When ordered Pb2CdSe1.5Te1.5 [Cm] (under an applied pressure of 1.5 GPa) is calculated with HSE, the calculated VBM–CBM gap is 0.76 eV.
When cobalt platinum nickel silicide (CoPtNi2Si4) [Pmm2] is calculated with GGA-PBEsol, the calculated VBM–CBM gap is 0.00 eV.
When lanthanum manganite [P4/mbm] is calculated with HSE, the calculated VBM–CBM gap is 0.00 eV. In experiments on LaMnO3 (Pnma), the optical gap is 1.1 eV (at an unstated temperature, by optical measurements).
When ordered La2Si0.5Ge0.5Br2 [P2/m] is calculated with HSE06+D3, the calculated VBM–CBM gap is 0.72 eV.